Calculated properties

We ran DFT (PBEsol) on Si substituting for P in Al2NP in P3m1 (11.1% Si) and found that its a-axis length is 3.434 angstrom, its c lattice constant is 5.877 angstrom, its mean dopant–neighbour distance over the 4 closest atoms is 2.351 angstrom and its relative change in mean atomic volume is -0.046 %.
When Janus SnSSe in P3m1 is calculated with PBE0@PBE, the computed bandgap energy is 2.09 eV. Measurements on SnSSe (alloy, P-3m1) find a band gap of 1.59 eV (nanostructure, diffuse reflectance).
When a (10-10)-oriented surface of Sn3SeTe2 in No. 164 (thickness t = 15.1 Å) is calculated with LAK, the EA is 3.87 eV.
When a (010)-oriented surface of PdAuSn8 in No. 21 (thickness t = 5.9 Å) is calculated with DFT (PBE), the surface energy per unit area is 0.26 J/m2.
When a sheet of SnO in Pmn21 (4 layers) is calculated with DFT (LDA), the EA is 3.64 eV. In the lab, SnO (P4/nmm) shows an electron affinity of 3.8 eV (printed film about 4 nm thick, UPS).
When ordered Ge1.5Si1.5N4 in No. 9 is calculated with DFT (PBEsol), the E_f is -0.72 eV atom⁻¹.
When substitutional In on the Mo site in TaMoSe2Te2 in No. 156 (1 of 4 replaced) is calculated with PET-MAD-S 1.6 (machine-learned potential) (remark: doubtful: it includes the strain energy of another functional's geometry), the substitution energy is 2.45 eV.
When a sheet of CrBr3 is calculated with hybrid DFT (HSE06), the EA is 4.59 eV.
We ran DFT (LDA) on a (100)-oriented surface of ordered CdS0.5Se0.5 in No. 31 (thickness t = 6.3 Å) and found that its average nearest-neighbor distance ⟨d_NN⟩ is 2.478 angstrom, its slab thickness d between the centres of the outermost atoms is 4.593 angstrom and its minimum distance between any two atoms is 2.422 angstrom.
We ran PBE+D3(BJ) on an ultrathin sheet of 2H β-gallium selenide (4-layer-thick film) and found that its EA is 4.03 eV. Measurements on GaSe (phase not stated) find an electron affinity of 3.35 eV.
When an ultrathin sheet of TiSnTe2Se2 is calculated with hybrid DFT (HSE06), the computed bandgap energy is 0.00 eV.
We ran DFT (PBEsol) on Ba4TiFeTa2O12 in No. 139 and found that its average volume per atom is 13.2 Å³/atom.
When a (110)-oriented surface of mercury telluride (HgTe) in No. 216 (thickness t = 14.0 Å) is calculated with DFT (PBE) (remark: doubtful: it includes the strain energy of another functional's geometry), the surface energy per unit area is 0.10 J/m2.
We ran DFT (r2SCAN) on a (110)-oriented surface of zinc-blende indium antimonide (thickness t = 13.7 Å) and found that its valence band maximum below the vacuum level is 4.72 eV. In experiments on it, the ionisation energy is 4.77 eV (single crystal, (110) face, 300 K, p-type, 5e14 cm-3, photoelectric emission).
We ran DFT (PBE) on a (11-20)-oriented surface of molybdenum mononitride (MoN) in No. 194 (thickness t = 4.2 Å) (remark: doubtful) and found that its average DOS within approximately ±0.2 eV of the Fermi level is 0.451 states/eV per atom.
When ordered Ta0.75Nb0.25NO in No. 8 is calculated with vdW-DF-cx, the mixing enthalpy with respect to C2/m TaNO and C2/m NbNO is 3.893 meV/atom.
When CsRbSiAs2 in No. 46 is calculated with DFT (PBEsol), the a-axis length is 6.401 angstrom, the b-axis length is 14.09 angstrom and the c lattice constant is 7.402 angstrom.
We ran DFT (PBE) on a (100)-oriented surface of Cu3Al4 in No. 12 (thickness t = 4.3 Å) and found that its E_vac − E_F is 4.31 eV.
When Ti substituting for Ca (8-fold site) in Ca2SrMgSi2 in P21/c (1 in 8) is calculated with DFT (PBE), the a-axis length is 9.940 angstrom, the b-axis length is 8.959 angstrom, the c lattice constant is 7.215 angstrom, the mean dopant–neighbour distance over the 8 closest atoms is 3.004 angstrom and the relative change in mean atomic volume is -2.932 %.
We ran DFT (r2SCAN) on a (100)-oriented surface of ordered SrZr0.5Ti0.5O3 in No. 87 (thickness t = 5.6 Å) and found that its computed smallest direct gap is 4.056 eV.
When half-Heusler HfNiSi is calculated with DFT (PBEsol), the a-axis length is 5.734 angstrom, the density ρ is 9.344 g/cm3, the average nearest-neighbor distance ⟨d_NN⟩ is 2.483 angstrom and the minimum distance between any two atoms is 2.483 angstrom.
When an ultrathin sheet of ordered Hf0.5Ti0.5Se2 is calculated with DFT (LDA) (remark: doubtful), the average DOS within approximately ±0.4 eV of the Fermi level is 0.206 states/eV per atom.
We ran DFT (PBEsol) on TlTiPSe5 in No. 12 (remark: doubtful) and found that its m_e* is 1.15 mₑ.
We ran DFT (PBEsol) on a (110)-oriented surface of chalcopyrite copper indium sulfide in No. 122 (thickness t = 7.8 Å) and found that its valence band maximum below the vacuum level is 5.14 eV. Measurements on CuInS2 (I-42d) find an ionisation energy of 5.05 eV.
When the (11-20) surface of Li2TaNbO6 in R-3 (5.2 Å film) is calculated with WC (remark: doubtful: it includes the strain energy of another functional's geometry), the surface energy per unit area is 0.98 J/m2.
When a (001)-oriented surface of bridgmanite (magnesium metasilicate) (thickness t = 9.5 Å) is calculated with PBE+D3(BJ), the valence band maximum below the vacuum level is 6.65 eV.
When C substituting for N (next to 3 Al and 1 Sc) in ScGaAl2N4 in Pm (under +3% of biaxial strain in the (010) plane ({11-20} on the underlying hexagonal axes), 1 in 16) is calculated with PBE0, the computed HOMO-LUMO energy gap ΔE_HL is 2.674 eV, the net spin magnetic moment per cell is 1 μ_B and the highest spin magnetic moment among all atomic sites is 0.436 μ_B.
When a (110)-oriented surface of beta-tin (thickness t = 6.2 Å) is calculated with DFT (LDA) (remark: doubtful), the average DOS within approximately ±0.2 eV of the Fermi level is 0.960 states/eV per atom.
We ran DFT (LDA) on substitutional Ge on the Si site (next to 2 Ir, 3 Ni and 1 Pt) in IrPtNi2Si4 in No. 6 (25% Ge doping) and found that its average DOS within approximately ±0.4 eV of the Fermi level is 0.318 states/eV per atom.
When the (001) surface of Ni2Cu2Al3 in C2/m (11.7 Å film) is calculated with EAM (force field), the surface energy per unit area is 1.71 J/m2.
We ran DFT (PBEsol) on the (100) surface of CdZn4Se5 in I-4m2 (8.1 Å film) and found that its surface energy per unit area is 0.38 J/m2.
We ran DFT (LDA) on a (100)-oriented surface of VMoC in No. 119 (thickness t = 6.2 Å) and found that its average DOS within approximately ±0.2 eV of the Fermi level is 0.904 states/eV per atom.